Calculated properties

We ran AM05 on KUCuS3 [Cmcm] (+1.5% strain along [001], no Poisson relaxation) and found that its magnetization M is 0.33 μ_B/atom.

We ran r2SCAN on NbTaCo3Ir [R3m] and found that its density of states within about 0.2 eV of the Fermi energy is 0.948 states/eV per atom, its spin polarisation near the Fermi level is -18.47 % and its largest atomic spin magnetic moment is 1.685 Bohr magnetons.

We ran r2SCAN on TiTe3 [P4/mmm] (ε_biax = -1% in the (110) plane) and found that its magnetization M is 0.50 μ_B/atom.

We ran r2SCAN on InPS2 [R-3m] and found that its density of states within about 0.2 eV of the Fermi energy is 0.232 states/eV per atom and its mean carrier speed at the Fermi energy is 6.748 10⁵ m/s.

When L21 CrCo2Ge (ε_biax = -1.5% in the (110) plane) is calculated with PBEsol, the mass density is 9.060 g cm⁻³, the average nearest-neighbor distance is 2.413 angstrom, the shortest Co–X distance (X in the first shell) is 2.412 angstrom, the longest Co–neighbour distance in the first coordination sphere is 2.458 angstrom and the lattice strain Δd/d0 of the (110) planes is 1.157 %.

We ran rVV10 on PSb2Te4 [R-3m] and found that its density of states within about 0.2 eV of the Fermi energy is 0.602 states/eV per atom, its C11 is 44.85 GPa, its C12 is 53.54 GPa, its C13 is 28.68 GPa, its C33 is 48.08 GPa and its C44 is 4.11 GPa.

When HfZrWSe6 [P312] is calculated with r²SCAN+rVV10, the average volume per atom is 23.5 Å³ per atom.

We ran r2SCAN on Cs3AuGe4 [Pmmn] (ε_biax = -1.2% in the (001) plane) and found that its average volume per atom is 36.0 Å³ per atom. In experiments on unstrained Cs3AuGe4 (Pmmn), the volume is 35.69 Å³/atom (diffraction).

When HgAl2Po4 [I-4] (ε_biax = +2% in the (001) plane) is calculated with HSE06, the lattice strain Δd/d0 of the (001) planes is -2.286 %.

When MgIrRuMnC [Pmmm] is calculated with r2SCAN (remark: not the ground state), the average volume per atom is 13.2 Å³ per atom.

When Rb3SbF6 [R3] (-2% biaxial strain in the (0001) plane) is calculated with PBEsol, the me* is 1.76 m0.

We ran r2SCAN on Zr3Pd2Ni2Bi2As2 [Pm] and found that its mean first-shell distance ⟨R⟩ for the As site is 2.528 angstrom.